First-principles data

Formula, Symmetry, Theory, Remark, Highest phonon wavenumber at q = 0 (without LO–TO splitting) [1/cm], expt.
Ca(OH)2, P-3m1, AM05, without LO-TO splitting, 3669, "highest zone-centre phonon = 3640 cm⁻¹ (portlandite, powder, FTIR transmittance in KBr pellet)"
Ti2InC, "P6_3/mmc, hexagonal", vdW-DF2, without LO-TO splitting, 567, -